DFT-r2SCAN run on (0001) rhombohedral CaCu3 surface (R-3m, no. 166) finished: surface energy = 0.9 J/m²
DFT-r2SCAN run on Ag4(SO4)Te (P213) finished: magnetic moment = 0.0 μB per atom
DFT-r2SCAN run on Fe2AlB2 (Pbam) finished: largest atomic moment = 1.58 μB, magnetisation = 0.78 T, size of the spin polarisation at Fermi level = 73 %, lead of parallel spins over the best other order = 15 meV per magnetic atom; vs measured: Fe2AlB2 (Cmmm): ordered moment 1.22 μB (for Fe, 5 K, SQUID saturation magnetization per Fe atom); FeAl0.5B (alloy, Cmmm): saturation moment per atom 0.488 μB (5 K, SQUID saturation magnetization)
evGW0 from r²SCAN run on triclinic N2S4O2 (P-1, no. 2) finished: least direct gap by evGW0 = 4.83 eV